Calculated properties

YNbN2 (P63/mmc, hexagonal) (+4.5% biaxial strain in the (0001) plane) was studied in r2SCAN meta-GGA, where its computed smallest direct gap equals 0.554 eV. Within PET-MAD-S 1.6 (machine-learned potential), palladium monotelluride (PdTe) (Cmcm, orthorhombic) is found to have a volume of 21.9 Å³/atom. As measured, PdTe (P63/mmc) has a volume of 21.17 Å³/atom (diffraction). Within DFT (PBEsol), ZnCd2Al2S6 (P1, triclinic) (remark: without LO-TO splitting) is found to have a top optical phonon of 430 cm-1. chalcopyrite cadmium germanium diphosphide (I-42d, tetragonal) was studied in HSE06 hybrid DFT, where its computed band gap equals 1.67 eV. Measurements on CdGeP2 (I-42d) find a band gap of 1.8 eV (0 K). Within r2SCAN meta-GGA, defect chalcopyrite CdAl2Te4 (remark: without LO-TO splitting) is found to have a top optical phonon of 325 cm-1. YMoO3 (Pnma, orthorhombic) was studied in r²SCAN+D3(BJ)-ATM (remark: not the ground state), where its net moment equals 0.60 μB/atom. Within HSE06 hybrid DFT, Sc3Co2PdAg3Zn3 (Imm2, orthorhombic) (remark: doubtful) is found to have a volume of 16.6 Å³/atom. Within DFT-LDA, RbScGeBr6 (P312) is found to have an energy of formation of -1.64 eV/atom.